Simulation summary

Crystal & Symmetry & Theory & Volume [Å^3/atom] & lab value \\
\hline
Ru4CSi3 & R3 & GGA-PBEsol & 12 & - \\
rock-salt barium telluride & Fm3̄m, No. 225 & rSCAN & 44 & volume 42.62 Å³/atom (diffraction) \\